DFT results

Tm2In3 intermetallic [No. 83] / r2SCAN, at 300 K with vibrations / volume at 300 K with vibrations by r2SCAN: 25.31 Å³ per atom
CrB-type YGe [No. 63] / r2SCAN, at 300 K with vibrations / volume at 300 K with vibrations by r2SCAN: 23.00 Å³ per atom
zirconium nickel phosphide Zr6Ni20P13 [No. 174] / r2SCAN, at 300 K with vibrations / volume at 300 K with vibrations by r2SCAN: 12.51 Å³ per atom [experimental value: volume = 12.54 Å³/atom (diffraction)]
cobalt titanium sulfide CoTi4S8 [No. 12] / r2SCAN, at 300 K with vibrations / volume at 300 K with vibrations by r2SCAN: 17.96 Å³ per atom
delafossite YCuO2 [No. 166] / r2SCAN, at 300 K with vibrations / volume at 300 K with vibrations by r2SCAN: 15.40 Å³ per atom
B1 PbTe / r2SCAN, at 300 K with vibrations / volume at 300 K with vibrations by r2SCAN: 35.71 Å³ per atom [experimental value: volume = 29.18 Å³/atom (diffraction)]
K2Pb(OH)6 [R-3] / r2SCAN+rVV10, at 300 K with vibrations / volume at 300 K with vibrations by r2SCAN: 10.92 Å³ per atom